1. Ba2GaAl [R3m], +4.5% biaxial strain in the (0001) plane: HSE06 lowest q = 0 optical phonon frequency ν$_{opt}$ (minus sign if imaginary) 44.33 cm-1
2. Ca$_{2}$ZnTe$_{3}$ [P$\bar{3}$m1, no. 164]: PET-MAD-S 1.6 (machine-learned potential) lowest q = 0 optical phonon frequency ν$_{opt}$ (minus sign if imaginary) 40.03 cm-1
3. LaTeCl [P4/nmm, no. 129]: PET-OMAD-S (machine-learned potential) lowest q = 0 optical phonon frequency ν$_{opt}$ (minus sign if imaginary) 43.16 cm-1, average lattice thermal conductivity at 300 K 1.065 W/(m·K), lattice contribution to the thermal conductivity normal to the c axis at 300 K 1.187 W/(m·K), lattice thermal conductivity in the c direction at 300 K 0.821 W/(m·K), isotropic average of the lattice thermal conductivity tensor at 300 K in the absence of isotopic disorder 1.069 W/(m·K)
4. CrB-type YSi [Cmcm], -4.5% uniaxial strain along [010]: PBEsol lowest q = 0 optical phonon frequency ν$_{opt}$ (minus sign if imaginary) 157.1 cm-1
5. Ag$_{2}$Ga$_{2}$STe$_{3}$ [C2, no. 5], at 1.5 GPa: r²SCAN lowest q = 0 optical phonon frequency ν$_{opt}$ (minus sign if imaginary) 22.64 cm-1
6. BaSr3Zn2 [P4mm], +2% uniaxial strain along [001]: HSE06 lowest q = 0 optical phonon frequency ν$_{opt}$ (minus sign if imaginary) 28.32 cm-1
7. chalcopyrite CdSnAs2 [I-42d]: PBEsol (remark: doubtful: differences from other cells or methods may come from unequal k-meshes, smearings or other settings) lowest q = 0 optical phonon frequency ν$_{opt}$ (minus sign if imaginary) 40.07 cm-1
8. Sr6ZrO8 [Fm-3m]: r²SCAN lowest q = 0 optical phonon frequency ν$_{opt}$ (minus sign if imaginary) 71.02 cm-1, average lattice thermal conductivity at 300 K 5.086 W/(m·K), isotropic average of the lattice thermal conductivity tensor at 300 K in the absence of isotopic disorder 5.100 W/(m·K)
9. CaLi$_{2}$Zn$_{2}$ [I4/mmm, no. 139], on the lattice of CaCu2Zn2: r²SCAN lowest q = 0 optical phonon frequency ν$_{opt}$ (minus sign if imaginary) 41.59 cm-1
10. CsKRb$_{2}$Te$_{2}$ [P$\bar{3}$m1, no. 164]: r²SCAN lowest q = 0 optical phonon frequency ν$_{opt}$ (minus sign if imaginary) 39.66 cm-1
11. Nb$_{2}$Ti$_{3}$Ir [R$\bar{3}$m, no. 166]: HISS lowest q = 0 optical phonon frequency ν$_{opt}$ (minus sign if imaginary) 101.5 cm-1
12. ZrIrZnIn [F$\bar{4}$3m, no. 216]: PET-OMat-S (machine-learned potential) lowest q = 0 optical phonon frequency ν$_{opt}$ (minus sign if imaginary) 96.09 cm-1
13. RhCu$_{5}$ [Cmmm, no. 65], +1.8% shear strain between [100] and [001]: PET-MAD-S 1.6 (machine-learned potential) lowest q = 0 optical phonon frequency ν$_{opt}$ (minus sign if imaginary) 138.4 cm-1
14. InGa$_{2}$AlN$_{2}$As$_{2}$ [Pm, no. 6], at 6 GPa: PBEsol lowest q = 0 optical phonon frequency ν$_{opt}$ (minus sign if imaginary) 41.29 cm-1
15. CaHgC4N4S4 [I-4]: PBEsol lowest q = 0 optical phonon frequency ν$_{opt}$ (minus sign if imaginary) -42.24 cm-1, orientationally averaged electronic relative permittivity ε$_{r}$,∞ 3.582, directionally averaged long-wavelength refractive index 1.893, n$_{e}$ − n$_{o}$ -0.205
16. TaNi$_{2}$Cu [I$\bar{4}$m2, no. 119]: SevenNet-l3i5 (machine-learned potential) lowest q = 0 optical phonon frequency ν$_{opt}$ (minus sign if imaginary) 138.1 cm-1
17. InAu$_{2}$Sb [R$\bar{3}$m, no. 166], +2.4% uniaxial strain along [1-100]: HSE06 lowest q = 0 optical phonon frequency ν$_{opt}$ (minus sign if imaginary) 73.68 cm-1
18. PdCu$_{4}$Sb [F$\bar{4}$3m, no. 216]: PBEsol lowest q = 0 optical phonon frequency ν$_{opt}$ (minus sign if imaginary) 39.10 cm-1
19. CoCrF$_{6}$ [R$\bar{3}$, no. 148]: r²SCAN (remark: not the ground state; doubtful: the run may have ended in a false, metastable or unconverged electronic or spin state) lowest q = 0 optical phonon frequency ν$_{opt}$ (minus sign if imaginary) -100.6 cm-1
20. hexagonal diamond Si, +3% biaxial strain in the (10-10) plane: r²SCAN lowest q = 0 optical phonon frequency ν$_{opt}$ (minus sign if imaginary) 119.0 cm-1, average lattice thermal conductivity at 300 K 109.5 W/(m·K), lattice contribution to the thermal conductivity normal to the c axis at 300 K 114.2 W/(m·K), lattice thermal conductivity in the c direction at 300 K 100.1 W/(m·K), isotropic average of the lattice thermal conductivity tensor at 300 K in the absence of isotopic disorder 117.9 W/(m·K); vs experiment: unstrained Si (Fd-3m): thermal conductivity 156 W/(m K) (300 K, handbook value); unstrained Si (cubic, Fd-3m): thermal conductivity 1.56 W/(cm K); unstrained Si (diamond cubic, Fd-3m): thermal conductivity 150 W/(m K) (300 K)
21. Ba$_{2}$SrAs$_{2}$ [P$\bar{3}$m1, no. 164], -1.5% biaxial strain in the (0001) plane: r²SCAN lowest q = 0 optical phonon frequency ν$_{opt}$ (minus sign if imaginary) 68.74 cm-1
22. delta-GaSe, +2% uniaxial strain along [1-100], other dimensions held: PET-OMat-S+D3(BJ) (machine-learned potential) lowest q = 0 optical phonon frequency ν$_{opt}$ (minus sign if imaginary) 11.81 cm-1
23. K$_{4}$Na$_{2}$PBi [P$\bar{6}$m2, no. 187]: PBEsol lowest q = 0 optical phonon frequency ν$_{opt}$ (minus sign if imaginary) 48.02 cm-1
24. CdAl$_{4}$As$_{4}$S [R3m, no. 160], -0.75% biaxial strain in the (0001) plane: r²SCAN lowest q = 0 optical phonon frequency ν$_{opt}$ (minus sign if imaginary) 41.51 cm-1, average lattice thermal conductivity at 300 K 20.29 W/(m·K), lattice contribution to the thermal conductivity normal to the c axis at 300 K 26.36 W/(m·K), isotropic average of the lattice thermal conductivity tensor at 300 K in the absence of isotopic disorder 20.55 W/(m·K)
25. In$_{2}$Ga$_{4}$As$_{3}$Sb$_{3}$ [P3m1, no. 156]: PBEsol lowest q = 0 optical phonon frequency ν$_{opt}$ (minus sign if imaginary) 27.08 cm-1
26. Ga2SbSe4 [I4/m], on the lattice of Ga2SbS4: r²SCAN lowest q = 0 optical phonon frequency ν$_{opt}$ (minus sign if imaginary) -39.47 cm-1
27. MoNi$_{5}$ [P$\bar{6}$2m, no. 189]: PET-OMat-S (machine-learned potential) lowest q = 0 optical phonon frequency ν$_{opt}$ (minus sign if imaginary) 148.4 cm-1
28. Li$_{3}$SbSe$_{4}$ [I$\bar{4}$2m, no. 121]: PBEsol lowest q = 0 optical phonon frequency ν$_{opt}$ (minus sign if imaginary) 46.03 cm-1
29. In$_{3}$Ga$_{5}$P$_{2}$As$_{6}$ [R3m, no. 160], at 3 GPa: r²SCAN lowest q = 0 optical phonon frequency ν$_{opt}$ (minus sign if imaginary) 26.35 cm-1
30. YAg5As [P4/mmm]: MACE-MPA-0 (machine-learned potential) lowest q = 0 optical phonon frequency ν$_{opt}$ (minus sign if imaginary) 46.55 cm-1
31. LuScTe2BrCl [Pmm2], +3% biaxial strain in the (001) plane: rVV10 lowest q = 0 optical phonon frequency ν$_{opt}$ (minus sign if imaginary) 48.42 cm-1
32. Ti$_{4}$GaSn [P$\bar{6}$m2, no. 187], -4.5% biaxial strain in the (11-20) plane: PET-OMAD-S (machine-learned potential) lowest q = 0 optical phonon frequency ν$_{opt}$ (minus sign if imaginary) 91.47 cm-1